{"compound": "Hf2SnGeO8", "space_group": "Immm", "system": "ε_biax = -0.8% in the (001) plane", "method": "HSE06", "calculated lowest direct band-gap energy E_dir [eV]": 3.610}
{"compound": "Al5BN6", "space_group": "P3m1", "system": "at 10 GPa", "method": "GW (G0W0 from PBE)", "calculated lowest direct band-gap energy E_dir [eV]": 6.179}
{"compound": "GaAlNP", "space_group": "R3m", "system": "pressurized to 5 GPa", "method": "PBE0", "calculated lowest direct band-gap energy E_dir [eV]": 0.935}
{"compound": "delafossite ScCuO2", "space_group": "R-3m", "system": "pressurized to 3 GPa", "method": "r2SCANh", "calculated lowest direct band-gap energy E_dir [eV]": 3.311, "observed": "ScCuO2 (3-layer polytype, R-3m) at ambient pressure: optical gap 3.88 eV (powder, UV-vis absorption spectra)"}
{"compound": "akimotoite (MgSiO3)", "method": "HSE06@PBE", "calculated lowest direct band-gap energy E_dir [eV]": 8.466, "observed": "MgSiO3 (enstatite, Pbca): band gap 8.8 eV (300 K, normal-incidence specular reflectance)"}
{"compound": "Sn3GeSSe7", "system": "2D form, biaxial in-plane strain ε = +2%", "method": "PBEsol", "calculated lowest direct band-gap energy E_dir [eV]": 0.604}
{"compound": "BaAg2GeS4", "space_group": "I-42m", "system": "ε_biax = +2% in the (001) plane", "method": "PBEsol", "calculated lowest direct band-gap energy E_dir [eV]": 0.880}
{"compound": "monoclinic ZrO2", "space_group": "P2_1/c", "method": "PBE", "calculated lowest direct band-gap energy E_dir [eV]": 3.721, "observed": "smallest direct gap 5.3 eV (monoclinic, electron energy loss spectroscopy)"}
{"compound": "wurtzite BP", "system": "pressurized to 5 GPa", "method": "HSE06@PBE", "calculated lowest direct band-gap energy E_dir [eV]": 3.611, "observed": "BP (F-43m): smallest direct gap 4.25 eV (film, photo- and electroreflectance)"}
{"compound": "Mg5ZnS6", "space_group": "P4/mmm", "method": "PBEsol", "calculated lowest direct band-gap energy E_dir [eV]": 1.773}
{"compound": "SnWO5", "space_group": "Amm2", "system": "ε_biax = +1% in the (010) plane", "method": "PBEsol", "remark": "doubtful: the gap is so narrow that the bands may be crossed or inverted", "calculated lowest direct band-gap energy E_dir [eV]": 0.439}
{"compound": "Ga2PAs", "space_group": "P3m1", "method": "PBE0", "calculated lowest direct band-gap energy E_dir [eV]": 2.187, "observed": "GaP0.5As0.5 (alloy, F-43m): smallest direct gap 2.04 eV (polycrystal, 1e+17 carriers per cm³, 300 K, electroreflectance)"}